DFT results

* Al3PAs2 in Imm2, +2% uniaxial strain along [100], other dimensions held: DFT-PBE mean NN distance 2.433 Å, shortest As nearest-neighbour distance 2.486 Å, maximum first-shell bond length around arsenic 2.494 Å
* TaNbCN in Pm, -1.5% uniaxial strain along [100]: DFT-r2SCAN maximum first-shell bond length around nitrogen 2.159 Å, mean lateral strain ε_lat 0.496 %
* CaFeSi2O6 hedenbergite: PET-OMat-S (machine-learned potential) atomic volume 11.8 A^3/atom [experiment: volume 11.27 Å³/atom (298 K, diffraction)]
* HfZrSe4 in R-3m, at 6 GPa: PET-MAD-S 1.6 (machine-learned potential) atomic volume 20.7 A^3/atom
* BaSrNBr in R3m, +2.4% uniaxial strain along [0001]: LAK computed E_gap 1.94 eV
* ordered ZnGe0.25Si0.75N2 in P-4: HSE06@PBE computed E_g (direct) 4.649 eV
* zinc-blende gallium antimonide: PBE+D3 computed E_gap 0.00 eV [experiment: band gap 0.81 eV (zinc blende, 0 K, low-temperature photoluminescence)]
* Sn2GeSeTe2 in P-3m1: DFT-PBE (remark: doubtful) elastic stiffness constant C44 46.91 GPa, Poisson's ratio ν_H in the Hill approximation 0.211, aggregate compressional wave velocity V_P 3.828 km s⁻¹, polycrystalline transverse sound velocity 2.316 km s⁻¹, Debye temperature derived from elastic moduli 246.3 K